First-principles data

Task: estimate the QSGW result for Ca$_{2}$MgO$_{3}$ (#164).
Answer: calculated band gap 8.29 eV

Task: estimate the HSE06 hybrid DFT result for Ba3SeO6 (R-3).
Answer: calculated band gap 4.75 eV

Task: estimate the HSE06 hybrid DFT result for IrSb$_{2}$C$_{3}$O$_{3}$F$_{13}$ (#2).
Answer: calculated band gap 5.00 eV

Task: estimate the HSE06 hybrid DFT result for Pb$_{2}$Mn$_{3}$O$_{8}$ (#166).
Answer: calculated band gap 2.73 eV

Q: What does HSE06 hybrid DFT give for Lu$_{15}$InV$_{16}$O$_{64}$ (#119)?
A: The calculated band gap is 4.49 eV.

Task: estimate the DD-r2SCANH with spin-orbit coupling result for Zr3N4 (Pnma).
Answer: calculated band gap 2.03 eV
Measurements on it find a band gap of 1.8 eV (optical absorption).

Task: estimate the G0W0 with spin-orbit coupling result for Al2SeS2 (Cc).
Answer: calculated band gap 3.90 eV

Task: estimate the HSE06 hybrid DFT result for Rb2Sr(SeO3)2 (R-3m).
Answer: calculated band gap 5.70 eV

Task: estimate the HSE06 hybrid DFT result for Rb2MoF8 (Pnma).
Answer: calculated band gap 4.33 eV

Q: What does HSE06 hybrid DFT give for Sr$_{4}$PdO$_{6}$ (#167)?
A: The calculated band gap is 3.32 eV.

Task: estimate the HSE06 hybrid DFT result for ZnPo (#216).
Answer: calculated band gap 0.54 eV

Q: What does r2SCAN meta-GGA give for Co$_{12}$Al$_{36}$Cl (#8) (NM calculation)?
A: The calculated band gap is 0.00 eV.

Q: What does GW (G0W0 from r2SCAN) give for rhombohedral LaAlO$_{3}$ (#167) (start: r²SCAN)?
A: The calculated band gap is 6.05 eV.
Measurements on it find a band gap of 5.6 eV (perovskite).

Task: estimate the r2SCAN+rVV10 result for ScAlB4 (Cmmm).
Answer: calculated band gap 0.00 eV

Task: estimate the HSE06 hybrid DFT result for CoNbO$_{4}$ (#109).
Answer: calculated band gap 3.31 eV

Q: What does HSE06 hybrid DFT give for NaCu3O2 (Ibam)?
A: The calculated band gap is 2.28 eV.

Task: estimate the r2SCAN meta-GGA result for BaSrNb$_{2}$O$_{6}$ (#225).
Answer: calculated band gap 0.00 eV

Task: estimate the r2SCAN meta-GGA result for KBaPS$_{4}$ (#62).
Answer: calculated band gap 2.75 eV

Task: estimate the G0W0 with spin-orbit coupling result for Sr$_{2}$Ga$_{2}$O$_{5}$ (#46).
Answer: calculated band gap 4.16 eV

Task: estimate the HSE06 hybrid DFT result for ordered Mg$_{0.25}$Zn$_{0.75}$Se (#215).
Answer: calculated band gap 2.69 eV

Task: estimate the r2SCAN0 result for Sr23Ca9O32 (P4/mmm).
Answer: calculated band gap 5.94 eV

Q: What does HSE06 hybrid DFT give for Mg$_{7}$Al$_{22}$O$_{40}$ (#8)?
A: The calculated band gap is 5.65 eV.

Q: What does r2SCAN meta-GGA give for NpPd$_{3}$ (#221)?
A: The calculated band gap is 0.00 eV.

Q: What does B3LYP give for Cu$_{2}$SiS$_{3}$ (#9)?
A: The calculated band gap is 2.61 eV.
As measured, it has a band gap of 2.56 eV (powder).